DFT results

Q: What does TPSS give for Mg₂SSe (space group #122) (-3% (001) biaxial strain)?
A: The strain-induced change in total energy is 7.003 meV per atom and the average in-plane normal stress (+ tensile, − compressive) is -1.570 GPa.

Q: What does r2SCAN-L give for CaMg₂Bi₂ (space group #164) (pressure: 1 GPa)?
A: The atomic volume is 29.0 Å^3/atom.
Experiment gives CaMg2Bi2 (P-3m1) at ambient pressure a volume of 29.76 Å³/atom (diffraction).

Task: estimate the r2SCAN result for LiB (space group #194).
Answer: atomic volume 10.8 Å^3/atom

Q: What does PET-OMAD-S (machine-learned potential) give for Cu₂SnS₃ (space group #44)?
A: The maximum zone-centre vibrational frequency of the computational cell is 342.2 1/cm.